Calculated properties

[SevenNet-0 (machine-learned potential)] monoclinic PbZn₂SeTe₂ (Cm): K0 = 27 GPa
[GGA-PBEsol] rock-salt cadmium(II) sulfide: ρ = 6.124 g/cc, mean NN distance = 2.696 angstrom, unit-cell edge length a = 5.391 angstrom, average distance from the Cd site to its 6 nearest neighbors = 2.696 angstrom [expt.: a = 5.464 Å (powder); CdS (P63mc): density = 4.82 g/cm³ (300 K)]
[r²SCAN+rVV10] monoclinic chromium difluoride (P2₁/c), (100) in-plane biaxial strain of -1.2%: net magnetic moment μ = 1.3 Bohr magnetons per atom
[SevenNet-0 (machine-learned potential)] MgZn3O4 (P3m1), -2.4% biaxial strain in the (0001) plane: volume = 12 Å³/atom
[r²SCAN] monoclinic ordered Si₀.₂₅Ge₀.₇₅O₂ (C2), under uniaxial strain of -1% in the [010] direction: unit-cell edge length a = 7.063 angstrom, unit cell dimension b = 6.972 angstrom, unit-cell parameter c = 7.033 angstrom, ρ = 3.586 g/cc, mean NN distance = 1.694 angstrom, shortest bond length from O to its first coordination sphere = 1.622 angstrom
[PBE+D3(BJ)] hexagonal PbZnTe₂ (P6̄m2), at a pressure of 1 GPa: volumetric change = -4.957 %
[GGA-PBEsol] monoclinic Pb₃Nb₂O₈ (C2): calculated lowest direct band-gap energy E_dir = 3.321 eV
[MACE-MPA-0 (machine-learned potential)] trigonal ZnCd₂S₂Se (P3m1): formation energy per atom = -0.7 eV per atom
[GGA-PBEsol] tetragonal MnFePtNi₉ (P4mm), (110) in-plane biaxial strain of -0.8%: net magnetic moment μ = 1.0 Bohr magnetons per atom
[LDA] monoclinic Li₂GaScO₄ (C2/m) (remark: doubtful): hole effective mass (harmonic mean over directions) = 1.706 m₀
[r²SCAN] orthorhombic WGeSi (Amm2), under uniaxial strain of +1% in the [010] direction: maximum first-shell Ge–neighbour separation r_max = 2.717 angstrom, strain averaged over the two transverse directions = -0.142 %
[PBE+D3] tetragonal Cu₃AuBr₄ (I4/mmm) (remark: doubtful): electronic density of states near the Fermi level (within about 0.2 eV) = 0.251 states/eV per atom
[GGA-PBEsol] rhombohedral HfTiC (R3m), (101̄0) in-plane biaxial strain of +1.5%: unit-cell edge length a = 3.164 angstrom, unit-cell parameter c = 15.12 angstrom, ρ = 8.955 g/cc, mean NN distance = 2.153 angstrom, shortest bond length from C to its first coordination sphere = 2.103 angstrom, maximum first-shell C–neighbour separation r_max = 2.273 angstrom
[r²SCAN] TbAs (Fm-3m), +0.5% uniaxial strain along [110]: volume = 25 Å³/atom [expt.: unstrained TbAs (Fm-3m): volume = 24.73 Å³/atom (diffraction)]
[r²SCAN] trigonal MgZn₂Te₃ (P3m1), (112̄0) in-plane biaxial strain of -1.6%: unit-cell edge length a = 4.355 angstrom, unit-cell parameter c = 21.37 angstrom, ρ = 5.016 g/cc, mean NN distance = 2.649 angstrom, shortest bond length from Mg to its first coordination sphere = 2.722 angstrom, maximum first-shell Mg–neighbour separation r_max = 2.772 angstrom
[GW (G₀W₀@PBE)] monoclinic titanium trisulphide (P2₁/m): calculated lowest direct band-gap energy E_dir = 0.984 eV [expt.: band gap = 1.3 eV]
[Vashishta (force field)] 24R-carborundum, +1.5% [112̄0] uniaxial strain, lateral dimensions fixed: E(ε) − E(0) = 2.840 meV/atom, uniaxial stress σ (positive in tension) = 5.742 GPa
[PET-OMat-S (machine-learned potential)] tetragonal LiScCoH₅ (P4/nmm), (001) in-plane biaxial strain of -1.5%: volume = 8 Å³/atom
[SevenNet-0 (machine-learned potential)] cubic MnGa₄ (Im3̄m), under uniaxial strain of -3% in the [111] direction: volume = 17 Å³/atom
[TPSS] β-germanium(IV) nitride (P6₃/m) (remark: doubtful: it includes the strain energy of another functional's geometry): formation energy per atom = 0.0 eV per atom [expt.: Ge3N4 (phase not stated): formation enthalpy = -0.0967 eV/atom (298 K)]
[GFN1-xTB (tight binding)] orthorhombic Ga₂AlAs₃ (Imm2), (001) in-plane biaxial strain of +1.6% (remark: without LO-TO splitting): top zone-centre optical mode = 313 cm⁻¹
[GGA-PBEsol] tetragonal lutetium orthotantalate (P4̄m2): unit-cell edge length a = 3.533 angstrom, ρ = 10.55 g/cc, mean NN distance = 2.068 angstrom [expt.: LuTaO4 (phase not stated): density = 9.75 g/cm³]
[GW (G₀W₀@PBE)] cubic ordered Ga₀.₂₅Al₀.₇₅N (P4̄3m), (001) biaxial strain, ε∥ = -3%, ε⊥ = 0: calculated energy band gap = 4.8 eV [expt.: Ga0.25Al0.75N (alloy, wurtzite, P63mc): band gap = 5.25 eV (film, 300 K, deep-UV photoluminescence)]
[GGA-PBEsol] CdPb2Te3 (C2): average distance from the Pb site to its 4 nearest neighbors = 3.152 angstrom
[GGA-PBE] orthorhombic RhCo₃ (Cmmm), (010) in-plane biaxial strain of -0.8%: volume = 12 Å³/atom
[GGA-PBEsol] cubic trisodium arsenide (Fm3̄m), under uniaxial strain of -1% in the [110] direction: frequency of the lowest Γ-point optical mode (negative values denote imaginary frequencies) = 90.03 cm⁻¹
[PET-OMAD-S (machine-learned potential)] tetragonal ordered Si₀.₅Ge₀.₅ (I4̄m2), (001) in-plane biaxial strain of -0.8%: E(ε) − E(0) = 1.076 meV/atom, average in-plane stress (tensile positive) = -1.026 GPa
[GGA-PBEsol] orthorhombic Ti₃WIrCu₅ (Amm2), at a pressure of 8 GPa: volume = 13 Å³/atom
[GGA-PBE] InBAsSb (Pmm2): volume = 24 Å³/atom
[GGA-PBE] tetragonal RhCoAl₂ (P4/mmm): Debye temperature from elastic constants = 525.8 K
[optB88-vdW] rhombohedral ordered K₀.₅Li₀.₅NbO₃ (R3): electron band mass = 1.41 m₀
[HSE06@PBE] cubic KYHf₂O₆ (Fm3̄m): calculated energy band gap = 4.5 eV